We ran PET-OMAD-S+D3(BJ) (machine-learned potential) on CuLaSe3Sr (P21/m) and found that its volume per atom is 25.4 Å³ per atom. We ran PET-OMAD-S (machine-learned potential) on NiCu2In (P4/mmm) and found that its volume per atom is 13.2 Å³ per atom. When Ga4InP4Sb (Cm) is calculated with HSE06, the volume per atom is 22.9 Å³ per atom. We ran MACE-MPA-0 (machine-learned potential) on TaIrCoAl (R3m) and found that its volume per atom is 14.2 Å³ per atom. We ran r2SCAN+D3(BJ) on Hf2S2Te4Zr (C2/m) and found that its volume per atom is 28.6 Å³ per atom. We ran HSE06 on AgPdZr4 (Cmmm) and found that its volume per atom is 20.7 Å³ per atom. We ran PBEsol on CsH4KRb2 (P4/mmm) (-4.5% (001) biaxial strain) and found that its volume per atom is 24.6 Å³ per atom. We ran r2SCAN on Co4Ge3SiV4 (P-43m) (P = 4 GPa) and found that its volume per atom is 13.2 Å³ per atom. We ran HSEsol on inverse Heusler GaMn2Ni (F-43m) and found that its volume per atom is 13.6 Å³ per atom. When Cl5Cs2ISn2 (Amm2) is calculated with PBEsol, the volume per atom is 35.8 Å³ per atom. When NbNiTaZn (P4mm) is calculated with r2SCAN, the volume per atom is 15.0 Å³ per atom. When C11b PdTi2 (uniaxial strain ∥ [100]: -2.25%) is calculated with EAM (force field), the volume per atom is 17.1 Å³ per atom. When unstrained PdTi2 (I4/mmm) is measured, the volume is 16.00 Å³/atom (diffraction).